Simulation summary

We ran PBE on H2PbCo2As2O10 (space group C2/m) and found that its calculated density is 5.523 g/cm³, its mean nearest-neighbour distance is 1.626 angstrom, its cell length a is 9.074 angstrom, its b is 5.991 angstrom, its cell parameter along the c axis is 7.676 angstrom and its angle β between the conventional lattice vectors a and c is 113.4 degrees.

We ran r2SCAN+rVV10 on cubic BaZrO3 and found that its average volume per atom is 14.8 Å3/atom. Experiment gives BaZrO3 (Pm-3m) a volume of 14.73 Å³/atom (diffraction).

We ran RPBE on ordered InAs0.25P0.75 (space group P-43m) and found that its bulk modulus K is 53 GPa.

We ran LDA on 2H-AgGaO2 (space group P63/mmc) and found that its average volume per atom is 11.7 Å3/atom. Experimentally, AgGaO2 (Pna21) has a volume of 13.59 Å³/atom (293 K, diffraction).

We ran PBE+D3(BJ) on ordered Hf0.75Zr0.25Se2 (space group C2/m) (+2% biaxial strain in the (100) plane) (remark: doubtful: the gap is so narrow that the bands may be inverted) and found that its harmonic mean of the directional hole effective masses is 0.403 m0.

We ran LDA on SiGe (space group Pmma) and found that its calculated bandgap is 0.34 eV. In experiments on Si0.5Ge0.5 (alloy, amorphous), the optical gap is 1.43 eV (film, hydrogenated a-Si,Ge:H, about 50 at.% Ge, magnetron sputtered, Tauc plot).

We ran PBE on Li2Cd2NAs (space group R3m) (on the lattice of Li2Cd2NP) and found that its average DOS within approximately ±0.2 eV of the Fermi level is 0.090 states/eV per atom.

We ran PBE on Sr6Ru2ZnO12 (space group C2/m) (at 9 GPa) and found that its cell length a is 16.26 angstrom, its b is 5.420 angstrom, its cell parameter along the c axis is 6.833 angstrom, its calculated density is 5.919 g/cm³, its mean nearest-neighbour distance is 2.077 angstrom and its minimum distance from Ru to its nearest neighbors is 1.874 angstrom.

When CdZn2SSe2 (space group P3m1) (at 0.5 GPa) is calculated with PBEsol (remark: without LO-TO splitting), the highest Γ-point phonon frequency is 313 1/cm.

We ran vdW-DF-C09 on α-LiSiNO (-3.6% uniaxial strain along [010]) and found that its harmonic mean of the directional hole effective masses is 2.101 m0, its strain energy is 6.279 meV per atom and its σ (uniaxial, tension positive) is -5.585 GPa.

When IrNi2GeSi2 (space group Pm) is calculated with PET-OMat-S (machine-learned potential), the bulk modulus K is 173 GPa.

We ran PBE+D3 on ordered In0.25Ga0.75Sb (space group Amm2) (at 1 GPa) and found that its average volume per atom is 30.6 Å3/atom.

We ran PBE+U on Mn5CdO8 (space group F222) and found that its net magnetic moment μ is 0.36 μB/atom.

When Sr2ZrVO6 (space group P4/mmm) (+4.5% biaxial strain in the (001) plane, other dimensions held) is calculated with PBE, the net magnetic moment μ is 0.10 μB/atom.

When ordered Cd0.25Zn0.75O (space group Amm2) (+4.5% biaxial strain in the (001) plane) is calculated with SevenNet-l3i5+D3(BJ) (machine-learned potential) (remark: without LO-TO splitting), the highest Γ-point phonon frequency is 518 1/cm.

We ran r2SCAN on Th2SbN2 (space group I4/mmm) and found that its cell length a is 4.051 angstrom, its cell parameter along the c axis is 13.90 angstrom, its calculated density is 8.938 g/cm³, its mean nearest-neighbour distance is 2.603 angstrom, its minimum distance from Sb to its nearest neighbors is 3.684 angstrom and its maximum distance from Sb to its first-shell neighbors is 4.051 angstrom. In experiments on Th2SbN2 (I4/mmm), a = 4.049, c = 13.57 Å (X-ray diffraction) and the density is 9.17 g/cm³ (U2N2Sb type, X-ray density).